1. beta-USi2 [P6/mmm]: DFT-PBE largest atom-resolved magnetic moment 1.70 Bohr magnetons, volume magnetization μ_0M 0.00 T, absolute DOS spin polarization at E_F 0.0 %, ferromagnetic stabilization energy relative to the lowest competing magnetic order -11 meV per magnetic atom
2. +1% strained F-Si(O)(O)-Si-H surface dimer: r2SCAN ΔSCF with a full core hole Si(2p) core-electron binding energy shift at the right atom 0.45 eV
3. BaCdOSe [P63mc]: DFT-r2SCAN ΔH_f -1.88 eV per atom
4. Sn3AlHf5 [#193]: DFT-r2SCAN computed energy band gap 0.00 eV
5. IrOsCaSi2 [#119]: DFT-r2SCAN mean atomic volume 16.9 A^3/atom
6. BaLiHTe [#156], compare: mixture: LDA against the same mixture energy above the competing phase assemblage in the local-density approximation -14 meV per atom
7. PtCdSi [P4/nmm]: DFT-r2SCAN theoretical density 10.04 g/cm³, energy relative to competing phases -14 meV per atom, atomisation energy per atom 4.28 eV per atom, DOS(E_F) 0.33 per eV per atom
8. fluorite-type lutetium dihydride: DFT-PBE mean atomic volume 10.5 A^3/atom [observed: volume 10.62 Å³/atom (diffraction)]